Simulation summary

* t-hafnium oxide: LDA volume 11 Å³/atom; vs experiment: HfO2 (P21/c): volume 11.53 Å³/atom (diffraction)
* ZnInAlS4 in I-4, tetragonal: PET-MAD-S 1.6+D3(BJ) (machine-learned potential) volume 22 Å³/atom
* Al2Zr2O7 in C2/m: r²SCAN volume 13 Å³/atom
* LaPt2GeSi in Pmm2: PET-MAD-S 1.6 (machine-learned potential) volume 19 Å³/atom
* ZrWO5 in Pm, monoclinic: r²SCAN volume 14 Å³/atom
* Sc2TaNbN4 in P3m1, trigonal, +2.4% biaxial strain in the (11-20) plane: PET-OMat-S (machine-learned potential) volume 11 Å³/atom
* NiPdGeSi in Pm, monoclinic, -1% biaxial strain in the (100) plane: PBEsol volume 14 Å³/atom
* Nb3ZrO8 in Cmmm, orthorhombic: SevenNet-l3i5 (machine-learned potential) volume 11 Å³/atom
* cassiterite (tin dioxide), -1% uniaxial strain along [001]: PBEsol volume 12 Å³/atom; vs experiment: unstrained SnO2 (P42/mnm): volume 11.92 Å³/atom (diffraction)
* Ga4Al3PAs6 in R3m, rhombohedral, at 6 GPa: SCAN volume 21 Å³/atom
* rhombohedral perovskite rubidium germanium iodide, +1.5% biaxial strain in the (10-10) plane: PBEsol volume 40 Å³/atom; vs experiment: unstrained RbGeI3 (Pm-3m): volume 43.07 Å³/atom (diffraction)
* ordered W0.75Mo0.25 in Cmmm, orthorhombic: MACE-MPA-0 (machine-learned potential) volume 16 Å³/atom